Simulation summary

According to optPBE-vdW, Sn₃Ge₃SeSTe₄ in #8 has an energy of formation of -0.26 eV per atom.
According to r2SCAN+D4, Sb₂Te₃ in #12 has a volume of 33.1 Å³ per atom. As measured, Sb2Te3 (R-3m) has a volume of 31.97 Å³/atom (302 K, diffraction).
According to bond-order (force field), zinc-blende CdTe in F-43m has a volume of 34.1 Å³ per atom. As measured, CdTe (F-43m) has a volume of 34.01 Å³/atom (diffraction).
At the PBEsol level, Pt₄Ta₃Nb in #139 (in the unit cell of Pt₄NbV₃) (remark: without LO-TO splitting) shows a top optical phonon of 284 cm⁻¹.
At the rev-vdW-DF2+SOC level, Mn₂FeIn in #216 (remark: not the ground state) shows a density of states within about 0.2 eV of the Fermi level of 1.014 states/eV per atom, a largest spin moment on one atom of 2.898 μB and a largest orbital moment on one atom, in size of 0.061 μB.
According to r²SCAN, KNO₂ in #38 (remark: doubtful) has a mean electron mass of 2.84 electron masses.
At the PET-MAD-S 1.6 (machine-learned potential) level, GaAlB₂Sb₄ in #8 shows an energy of formation of 0.15 eV per atom.
According to MACE-MPA-0 (machine-learned potential), BaSr₂Ga₃Sn₃H₃ in #146 has a lowest optical phonon at the zone centre (negative if imaginary) of 70.44 cm⁻¹.
According to MS-B86bl, Ti₄PdInC₂ in #187 has a density of states within about 0.2 eV of the Fermi level of 0.674 states/eV per atom.
At the LDA level, Ge₁₃C in #119 shows a theoretical band gap of 0.00 eV.
At the PBEsol level, cubic LiZnSb shows a volume of 20.9 Å³ per atom.
At the r²SCAN level, HgBe₃S₂Se₂ in #25 (-1.6% isotropic strain within the (001) plane) shows a lattice constant a of 3.588 Å, a lattice constant b of 3.622 Å, a lattice constant c of 11.06 Å, a density of 5.197 g/cm³, a mean distance to the nearest neighbour of 2.207 Å and a shortest distance from Se to its first shell of neighbours of 2.209 Å.
At the HSE06 level, 15R-ZnS (+3% isotropic strain within the (0001) plane) (remark: doubtful: a label or description may not fit the structure that was computed) shows a theoretical smallest direct gap of 3.162 eV. When unstrained ZnS (zincblende, F-43m) is measured, the band gap is 3.7 eV (300 K).
According to r2SCAN+SOC, Mg₂Hg₂Se₃Te in #160 has a theoretical smallest direct gap of 0.212 eV.
According to PBEsol, Ni2Si3 in P63/mmc (remark: without LO-TO splitting) has a top optical phonon of 381 cm⁻¹.
According to r²SCAN, MgZn5Se4Te2 in P31m has a hole mass (harmonic mean over directions) of 0.326 m_e.
According to LDA (VWN), PtPdCoNi in #74 has a net moment of 0.86 μB per atom.
At the EAM (force field) level, PtAg3 in Pm-3m (at 4 GPa) shows a lowest optical phonon at the zone centre (negative if imaginary) of 113.1 cm⁻¹.
At the LDA level, PdCu2Al in P4/mmm shows a density of states within about 0.2 eV of the Fermi level of 0.396 states/eV per atom and a mean Fermi velocity of 6.499 10⁵ m/s.
At the r²SCAN level, Mg₂Pd₃Sb in #164 shows an energy of formation of -0.65 eV per atom.
At the rev-vdW-DF2 level, Ta₂GaC in #160 shows an energy of formation of -0.55 eV per atom.
At the r²SCAN level, MnCoZn₄ in #123 (ε_[100] = -2%, uniaxial) (remark: doubtful) shows a lowest optical phonon at the zone centre (negative if imaginary) of 71.52 cm⁻¹.
At the r2SCAN+rVV10+SOC level, ZnIn₂GeN₄ in #121 shows an energy of formation of -0.23 eV per atom.
At the HSE06+D3(BJ) level, Hf2ZrS5Se in Cm shows a volume of 21.7 Å³ per atom.
At the r²SCAN level, Sc₆In₂O in #225 shows a volume of 20.2 Å³ per atom.
At the MVS level, SnGe₃S₃Te in #6 shows a mean electron mass of 0.69 electron masses.
At the HSE06+D3 level, Mg₂Al₂S₃Te₂ in #164 ((0001) plane strained biaxially by -2.4%, remaining dimensions unchanged) (remark: without LO-TO splitting) shows a top optical phonon of 588 cm⁻¹.
At the EAM (force field) level, Al₅Ni in #123 shows a volume of 15.8 Å³ per atom.
According to r²SCAN, Sn₃N₄ in #62 (remark: without LO-TO splitting) has a top optical phonon of 750 cm⁻¹.
According to r²SCAN, MgBeSe2 in I-42d has a hole mass (harmonic mean over directions) of 0.573 m_e, a shear modulus (Hill average) of 30.24 GPa, a Young's modulus (Hill average) of 78.30 GPa, an elastic constant C11 of 97.49 GPa and an elastic constant C12 of 48.78 GPa.
According to LDA, CaLaAuNi in Amm2 (on the lattice of CaLaIrNi) has a density of states within about 0.2 eV of the Fermi level of 0.709 states/eV per atom and a mean Fermi velocity of 3.581 10⁵ m/s.
According to LAK, HfTa₂AlC₄ in #47 has a density of states within about 0.2 eV of the Fermi level of 0.175 states/eV per atom.